## NaInSnF6 [P312], +1% biaxial strain in the (0001) plane
r²SCAN results
remark: without LO-TO splitting
top optical phonon: 543 cm-1

## Co2FeSb [I4/mmm], (001) in-plane biaxial strain of -1.5%
GGA-PBEsol results
remark: without LO-TO splitting
top optical phonon: 246 cm-1

## gray antimony (Sb), (11-20) in-plane biaxial strain of +1%
vdW-DF3-opt2 results
remark: without LO-TO splitting
top optical phonon: 147 cm-1
observed: unstrained Sb (R-3m): highest zone-centre phonon 155.8 cm⁻¹ (single crystal, 7 K, femtosecond pump-probe reflectivity)

## Pb4SnS2Te3 [Cm]
r²SCAN results
remark: without LO-TO splitting
top optical phonon: 226 cm-1

## BiIn2AgS2 [I-4m2]
GGA-PBEsol results
remark: without LO-TO splitting
top optical phonon: 260 cm-1

## AlPd2Mg2 [Immm], +1.5% [001] uniaxial strain
PET-OMAD-S (machine-learned potential) results
remark: without LO-TO splitting
top optical phonon: 378 cm-1

## In2AgNi2Pd [Cmmm]
r²SCAN results
remark: without LO-TO splitting
top optical phonon: 241 cm-1

## Pb2H2O2ClBr [P3m1]
SevenNet-0 (machine-learned potential) results
remark: without LO-TO splitting
top optical phonon: 3585 cm-1